## Ba2B6O13H4 [P21]
revPBE+D3 results
formation energy: -2.23 eV/atom

## cadmium indium sulfide CdIn2S4 [Fd-3m]
HSEsol results
formation energy: -0.75 eV/atom

## cubic Laves phase V2Hf
vdW-DF2 results
formation energy: 0.03 eV/atom

## CuNb3O8 [P21/c]
r²SCAN results
formation energy: -2.58 eV/atom

## In2Ag2GeSe6 [Cc]
vdW-DF-cx results
formation energy: -0.31 eV/atom

## neodymium nitride NdN [Fm-3m]
HSE06 results
formation energy: -1.43 eV/atom
measured: formation enthalpy -327 kJ/mol (rock salt)

## monoclinic Ti2La2O7
GGA-PBEsol results
formation energy: -3.44 eV/atom

## beta-GaS
r²SCAN results
formation energy: -0.78 eV/atom
measured: formation enthalpy -209.3 kJ/mol (298 K)

## monoclinic Ti2Nd2O7 [P21]
RPBE results
formation energy: -3.10 eV/atom

## Ruddlesden–Popper Sr3Ti2O7 [I4/mmm]
vdW-DF-cx results
formation energy: -3.29 eV/atom

## perovskite MnRbF3 [Pm-3m]
BLYP results
formation energy: -2.69 eV/atom

## α-MoSi2 [I4/mmm]
r²SCANh results
formation energy: -0.52 eV/atom
measured: formation enthalpy -131.9 kJ/mol (298 K)

## zinc arsenide Zn3As2 [P42/nmc]
GGA-PBEsol results
formation energy: -0.09 eV/atom
measured: formation enthalpy -136 kJ/mol

## SnSr2S3F2 [Pnma]
HSE06+D3 results
formation energy: -2.42 eV/atom

## alpha-VNaO3
r²SCAN results
formation energy: -2.52 eV/atom
measured: formation enthalpy -274.04 kcal/mol (298 K)

## lithium zirconium fluoride Li2ZrF6 [P-31m]
rev-vdW-DF2 results
formation energy: -3.55 eV/atom

## intermetallic NbPt3 [P21/m]
GGA-PBEsol results
formation energy: -0.69 eV/atom

## CdCl2-type NiCl2
rVV10 results
formation energy: -0.84 eV/atom
measured: formation enthalpy -305.33 kJ/mol (298.15 K)

## CoBr2 [P-3m1]
GGA-PBE results
formation energy: -0.31 eV/atom
measured: formation enthalpy -220.9 kJ/mol (C6, 298 K)

## CaAl4O7 [C2/c]
r²SCAN results
formation energy: -3.33 eV/atom
measured: formation enthalpy -3992.8 kJ/mol (298 K)

## cesium terbium cadmium selenide CsTbCdSe3 [Cmcm]
GGA-PBEsol results
formation energy: -1.37 eV/atom

## MgO [Fm-3m]
HSE06 results
formation energy: -2.80 eV/atom
measured: formation enthalpy -143.9 kcal/mol, or -3.12 eV/atom (rock salt)

## chalcopyrite LiGaTe2 [I-42d]
PBE+D3 results
formation energy: -0.58 eV/atom

## niobium nitride NbN [Fm-3m]
r²SCAN results
formation energy: -1.10 eV/atom
measured: NbN (phase not stated): formation enthalpy -1.28 eV/atom (298 K)

## Tl6SI4 [P4/mnc]
HSE06 results
formation energy: -0.66 eV/atom
measured: formation enthalpy -595 kJ/mol (at 298 K, by electromotive force measurements)

## B2 AgMg
r²SCAN results
formation energy: -0.21 eV/atom
measured: formation enthalpy -37.6 kJ/mol, or -0.195 eV/atom (B2)

## AuCl3 [P21/c]
r²SCAN, corrected for spin-orbit coupling results
formation energy: -0.43 eV/atom
measured: formation enthalpy -28.1 kcal/mol (298 K)

## orthorhombic Fe2CuS3
MS2 results
formation energy: -0.34 eV/atom

## Dy2Ba3P4S16 [Pbcn]
rev-vdW-DF2 results
formation energy: -1.25 eV/atom

## ilmenite TiCoO3
r²SCAN+U results
formation energy: -2.51 eV/atom
measured: formation enthalpy -291.5 kcal/mol (298 K)

## intermetallic NdPt2 [Fd-3m]
BLYP results
formation energy: -1.08 eV/atom
measured: formation enthalpy -293.8 kJ/mol (powder, direct synthesis calorimetry)

## rubidium osmium oxide RbOs2O6 [Fd-3m]
PBE0 results
formation energy: -1.10 eV/atom